Calculated properties

Li$_{3}$AgCl$_{3}$Br (space group I4mm), (100) surface, 7.8 Å thick | HSE03 | computed smallest direct gap 4.639 eV
BN (space group P-6m2) | r2SCAN | computed smallest direct gap 5.139 eV [experiment: BN (hexagonal (h-BN), P63/mmc): smallest direct gap 6.4 eV (film, 300 K, photocurrent spectroscopy)]
MoSSe (space group P$\bar{3}$m1), 2D sheet, 2-layer slab | HSE06 | computed smallest direct gap 2.206 eV
aluminum nitride AlN, (110) thin film, ca. 9 Å thick | PBE0@PBE | computed smallest direct gap 2.982 eV
hexagonal Y$_{2}$O$_{3}$ (space group P$\bar{3}$m1), (11$\bar{2}$0) surface, 3.7 Å thick | PBE | computed smallest direct gap 3.054 eV [experiment: bulk Y2O3 (cubic, Ia-3): band gap 5.6 eV]
ZnSeO$_{4}$ (space group P2/c), (001) surface, 9.6 Å thick | WC (remark: doubtful: the cells may differ in a second way, such as a distortion that only some of them made, so their differences needn't come from the stated change) | computed smallest direct gap 2.839 eV
ZnSiN$_{2}$ (space group P3m1), (11$\bar{2}$0) surface, 7.6 Å thick | PBEsol | computed smallest direct gap 1.117 eV
LiGaS2 (space group P-3m1) | HSE06@PBE | computed smallest direct gap 2.988 eV [experiment: LiGaS2 (Pna21): band gap 4.15 eV]
Na2Te (space group Fm-3m), (311) surface, 8.7 Å film | rSCAN | computed smallest direct gap 1.711 eV
InSbSTe$_{2}$ (space group R3m) | PBE+D3 (remark: doubtful: the gap is so narrow that the bands may be crossed or inverted) | computed smallest direct gap 0.887 eV
hafnium oxide HfO$_{2}$ (space group P$\bar{3}$m1), 2D sheet, 2-layer slab | r2SCAN | computed smallest direct gap 5.500 eV [experiment: bulk HfO2 (phase not stated): smallest direct gap 5.9 eV]
rutile ZnF$_{2}$ (space group P4$_{2}$/mnm), (001) surface, 6.3 Å thick | r2SCAN | computed smallest direct gap 4.576 eV [experiment: bulk ZnF2 (P42/mnm): band gap 7.0 eV]